Rb2TeCl6 (Fm-3m); DFT-LDA; shear modulus (Hill average) 10.42 GPa; Young's modulus (Hill average) 27.05 GPa; elastic constant C11 32.53 GPa; elastic constant C12 17.23 GPa; elastic constant C44 12.81 GPa
ScCu3Se3 (R-3), at a pressure of 5 GPa; HSEsol; computed smallest direct gap 1.794 eV
alpha-BiB3O6, (100) in-plane biaxial strain of +2.25%; DFT (PBE); computed band gap 3.93 eV [measured: unstrained BiB3O6 (C2): band gap = 4.55 eV (single crystal)]
Bi3V3N8 (Pm); DFT (PBE); hole mass (harmonic mean over directions) 0.927 m_e; shear modulus (Hill average) 22.41 GPa; Young's modulus (Hill average) 57.45 GPa; Poisson's ratio (Hill average) 0.282; longitudinal speed of sound in a polycrystal 3.422 km/s
NbZr2O6 (P-3m1); PET-OMat-S (machine-learned potential); volume 11.0 Å³ per atom
α-Ti (P63/mmc), +1.5% [11-20] uniaxial strain; MEAM (force field); volume 17.7 Å³ per atom [measured: unstrained Ti (P63/mmc): volume = 17.66 Å³/atom (diffraction)]
Bi2FeNiO6 (R3); SevenNet-l3i5 (machine-learned potential); elastic constant C44 43.33 GPa; Poisson's ratio (Hill average) 0.246; longitudinal speed of sound in a polycrystal 3.796 km/s; transverse speed of sound in a polycrystal 2.204 km/s; elastic Debye temperature 311.6 K
AlB2-type YB2 (P6/mmm); r2SCAN meta-GGA; volume 12.1 Å³ per atom [measured: volume = 11.98 Å³/atom (diffraction)]